NbYN2 (P6_3/mmc, #194), +4.5% biaxial strain in the (0001) plane
functional: DFT (PBEsol)
V/N: 12.7 Å³ per atom

LaInO3 (P63/mmc), -2% uniaxial strain along [11-20]
functional: DFT-LDA
V/N: 15.0 Å³ per atom
experiment: unstrained LaInO3 (Pnma): volume = 13.97 Å³/atom (295 K, diffraction)